When cubic NbGe (space group P2_13) is calculated with r2SCAN, the density is 8.11 g/cm³, the energy above competing phases is 69 meV/atom, the cohesive energy is 5.53 eV/atom and the states at Fermi level is 0.38 per eV per atom.
When a (001)-oriented monoclinic LiTlBa2Mg4W2O24P4 surface (space group C2) (against: water) is calculated with r2SCAN+rVV10, the semilocal ionisation energy is 9.75 eV and the semilocal electron affinity is 6.82 eV.
We ran r2SCAN on orthorhombic ScLa7 (space group Cmmm) and found that its net moment is 0.00 μB per atom.
When a (01-12)-oriented rhombohedral Rh2Ge3Te3 surface (space group R-3) is calculated with r2SCAN (remark: may be polar), the surface energy is 0.94 J/m².
We ran r2SCAN on triclinic Ta5La4PbCs3O21 (space group P1) and found that its volume is 18.1 Å³ per atom.
When a (0001)-oriented hexagonal Cu4LaBa surface (space group P6/mmm) is calculated with r2SCAN, the surface energy is 0.82 J/m².
When tetragonal In3AgP2Te2 (space group P-4m2) is calculated with HSE06, the complexity factor of the holes in HSE06 is 0.9, the hole mass in HSE06, in the lightest direction is 0.25 mₑ, the hole mass in HSE06, in the heaviest direction is 0.83 mₑ, the least vertical distance from the holes' band to the next, near its edge, in HSE06 is 0.18 eV, the assured complexity factor of the holes in HSE06 is 0.9 and the assured density-of-states mass of the holes in HSE06 is 0.30 mₑ.
When tetragonal ZnCuAgSiTe4 (space group I-4) is calculated with HSE06, the computed least direct gap is 1.46 eV, the computed band gap with spin-orbit coupling is 1.20 eV, the density is 5.64 g/cm³ and the energy above competing phases is 21 meV/atom.
We ran r2SCAN on lithiowodginite (Ta3LiO8) and found that its computed least direct gap is 4.02 eV.
We ran r2SCAN, at 300 K with vibrations on tetragonal Mo2WSc (space group P4/nmm) and found that its volume at 300 K with vibrations by r2SCAN is 17.67 Å³ per atom.
In experiments on Zn3Ni20B6 (Fm-3m), the volume is 10.14 Å³/atom (diffraction). When cubic Zn3Ni20B6 (space group Fm-3m) is calculated with r2SCAN, the volume is 9.7 Å³ per atom.
When orthorhombic Si7C3O2N4 (space group Cmc2_1) is calculated with r2SCAN, the density is 3.07 g/cm³, the energy above competing phases is 103 meV/atom and the cohesive energy is 6.18 eV/atom.
We ran r2SCAN on a (010)-oriented vaterite-type lutetium borate surface (space group C2/c) and found that its surface energy is 0.95 J/m².
When hexagonal potassium sulfide (space group P-6) is calculated with HSE06, the computed band gap is 3.09 eV.
When tetragonal Co9LaGe4 (space group I4/mcm) is calculated with r2SCAN, the shear modulus is 52 GPa and the Young's modulus is 140 GPa.
We ran r2SCAN on orthorhombic TiZrHfSi4SbSe (space group Cmcm) and found that its volume is 18.2 Å³ per atom.